Ga3AlN4 (P-43m, No. 215) | GFN1-xTB (tight binding) | volume: 12.8 Å³ per atom
grattarolaite (Fe3PO7) (R3m), -0.75% biaxial strain in the (0001) plane | PET-OMat-S (machine-learned potential) (remark: not the ground state) | volume: 12.0 Å³ per atom [experiment: unstrained Fe3PO7 (R3m): volume 11.54 Å³/atom (diffraction)]
ZrTiO4 (zirconium titanate) (R-3m, No. 166), at 3 GPa | DFT (PBEsol) | volume: 9.9 Å³ per atom
Ga2AlB3N6 (Amm2, No. 38), at 1.5 GPa | PET-MAD-S 1.6+D3(BJ) (machine-learned potential) | volume: 11.2 Å³ per atom
cubic perovskite yttrium orthoaluminate | DFT (PBE) | volume: 10.3 Å³ per atom [experiment: YAlO3 (P63/mmc): volume 12.34 Å³/atom (diffraction)]
CO2 (P6222) | PW91 | volume: 8.3 Å³ per atom [experiment: CO2 (Pa-3): volume 14.82 Å³/atom (150 K, diffraction)]
LaFeO3 (lanthanum ferrite) (R3m, No. 160) | DFT (PBE) | volume: 12.4 Å³ per atom [experiment: LaFeO3 (Pnma): volume 12.11 Å³/atom (diffraction)]
Co6PtNi (P4/mmm) | PBE+rVV10L | volume: 11.4 Å³ per atom
GeSi2N4 (R3m, No. 160), -1.5% uniaxial strain along [0001] | PET-OMat-S (machine-learned potential) | volume: 8.9 Å³ per atom
FeCoNi (I4mm), -1% biaxial strain in the (100) plane | EAM (force field) | volume: 11.1 Å³ per atom
W3Mo5N8 (C2/m), -1% uniaxial strain along [001] | r2SCAN meta-GGA (remark: doubtful: the cell may not be fully relaxed) | volume: 10.0 Å³ per atom
monoclinic InSe (C2/m), +1.5% uniaxial strain along [010] | PBE+D3 | volume: 27.1 Å³ per atom
In2GaP3 (I-4m2, No. 119), -1% biaxial strain in the (110) plane | DFT (PBEsol) | volume: 23.3 Å³ per atom
TeBr2 (tellurium dibromide) (P4_2/mnm, No. 136), at 2 GPa | r2SCAN+D3(BJ) | volume: 36.4 Å³ per atom
WPtSe2Te2 (P3m1, No. 156) | r2SCAN+D3(BJ) | volume: 23.4 Å³ per atom
WMo3S6Se2 (P3m1, No. 156), +2% biaxial strain in the (0001) plane | PET-OMAD-S+D3(BJ) (machine-learned potential) | volume: 17.4 Å³ per atom
AlB5As6 (P-6m2) | PET-OMAD-S+D3(BJ) (machine-learned potential) | volume: 18.7 Å³ per atom
wurtzite zinc selenide | DFT (PBE) | volume: 23.6 Å³ per atom [experiment: volume 22.39 Å³/atom (diffraction)]
rutile VO2 (P42/mnm) | PET-OMat-S (machine-learned potential) (remark: doubtful: it relaxed to a cell whose proportions differ from the given one's by over 8%) | volume: 10.3 Å³ per atom [experiment: volume 9.77 Å³/atom (diffraction)]
PbSi2C3 (P3m1, No. 156) | PBEsol+D3 | volume: 12.8 Å³ per atom
Pb3S2Se (P-3m1, No. 164) | DFT (PBEsol) | volume: 26.6 Å³ per atom
YGa5N6 (P3m1, No. 156) | DFT-LDA | volume: 12.0 Å³ per atom
NaGaTe2 (I4/mcm, No. 140) | DFT (PBEsol) | volume: 27.6 Å³ per atom
Mn2Ni4InSb (R-3m, No. 166), +1% biaxial strain in the (0001) plane | PET-OMat-S (machine-learned potential) | volume: 14.0 Å³ per atom
Ti3Co3Ge2Si (P-6, No. 174) | r2SCAN meta-GGA | volume: 13.2 Å³ per atom
Zr2Ti2Hf3Si5 (C2, No. 5) | r2SCAN meta-GGA | volume: 17.6 Å³ per atom
Pb2ZnSe3 (Immm, No. 71) | DFT (PBE) | volume: 26.5 Å³ per atom
BaPbTi2O6 (Amm2) | DFT (PBEsol) | volume: 12.6 Å³ per atom
TiBiFe2O6 (R3, No. 146) | DFT (PBEsol) (remark: not the ground state) | volume: 11.5 Å³ per atom
AgCoOS (R3m, No. 160) | DFT (PBE) | volume: 13.3 Å³ per atom
Ge7SiC8 (P3m1, No. 156), -1.6% biaxial strain in the (0001) plane | GFN1-xTB (tight binding) | volume: 12.8 Å³ per atom
Sc3InN4 (C2/m, No. 12) | PET-OMat-S (machine-learned potential) | volume: 11.9 Å³ per atom